Crystal & Symmetry & System & Functional & Remark & Theoretical minimum vertical band gap [eV] & measured \\
\hline
zinc-blende SiSn & - & - & r²SCAN & - & 1.096 & - \\
cubic perovskite TiBaO$_{3}$ & - & under biaxial strain of +2% in the (001) plane, other dimensions fixed & GW (G0W0@PBE) & - & 2.974 & unstrained TiBaO3 (Pm-3m): band gap 3.41 eV (thermal gap from high-temperature equilibrium conductivity (above 600 C), conductivity minimum vs PO2) \\
ScSbSeTe$_{2}$ & C2/m & - & LDA & doubtful: the gap is so narrow that the bands may be crossed or inverted & 0.066 & - \\
Zr$_{2}$ScKO$_{6}$ & Pmm2 & under 3 GPa & vdW-DF2 & - & 3.567 & - \\
2H-SnS2 & P-3m1 & +1% biaxial strain in the (0001) plane & HSE06@PBE & - & 2.258 & unstrained SnS2 (P-3m1): smallest direct gap 2.88 eV (optical measurement) \\
HfAl$_{2}$SrO$_{6}$ & Imm2 & +0.8% equibiaxial strain in (001) & PBE & - & 4.097 & - \\
P4S5 & P21/m & +5.4% shear strain between [100] and [010] & PBE0@PBE & - & 3.815 & - \\
Hf$_{2}$SrBaO$_{6}$ & Imm2 & under 10 GPa & r²SCAN & - & 4.601 & - \\
Rb2SnAs2 & Ibam & on the lattice of Cs2SnAs2 & HSE06@PBE & - & 1.347 & - \\
SnZrBa$_{2}$O$_{6}$ & P4/mmm & - & HSE06@PBE & - & 5.340 & BaZr0.5Sn0.5O3 (alloy, Pm-3m): band gap 4.2 eV (UV-vis diffuse reflectance at room temperature) \\
vacancy-ordered double perovskite Rb2SnBr6 & Fm-3m & +3% biaxial strain in the (110) plane & PBE0@PBE & - & 3.014 & - \\
ScAlN2 & C2/m & +1% biaxial strain in the (001) plane & mBJ & - & 2.544 & - \\
PbO & - & sheet & HSE06 & - & 3.519 & - \\
trigonal SbI$_{3}$ & - & -0.5% equibiaxial strain in (0001) & HSE06@PBE & - & 2.605 & unstrained SbI3 (R-3): band gap 2.3 eV \\
B$_{2}$NP & R3m & under biaxial strain of +1.6% in the (11$\bar{2}$0) plane, other dimensions fixed & PBE & doubtful: the gap is so narrow that the bands may be crossed or inverted & 1.108 & - \\
LaN$_{3}$O$_{6}$ & R3m & - & PBE & - & 2.325 & - \\
GaIn$_{3}$Se$_{4}$ & P3m1 & -2% equibiaxial strain in (0001) & HSE06@PBE & - & 1.400 & - \\
ZnCd$_{2}$Te$_{3}$ & I$\bar{4}$m2 & - & PBEsol & - & 0.752 & - \\
InScO$_{3}$ & R3c & - & revTPSS & - & 2.931 & - \\
SnO & - & nanosheet, in-plane ε$_{xx}$ = ε$_{yy}$ = +4% & r²SCAN & - & 3.057 & - \\
Au$_{2}$BaSe$_{4}$ & I4$_{1}$/a & - & PBEsol & - & 0.553 & - \\
ZnCdMg$_{2}$Se$_{4}$ & P3m1 & - & PBEsol & - & 1.194 & - \\
SrLi$_{2}$GeS$_{4}$ & I$\bar{4}$2m & +1.6% equibiaxial strain in (001) & GW (G0W0@PBE) & - & 3.675 & unstrained SrLi2GeS4 (tetragonal, I-42m): band gap 3.75 eV \\
ZnSiN2 & R3m & +0.8% biaxial strain in the (0001) plane & r2SCAN+rVV10 & - & 0.973 & - \\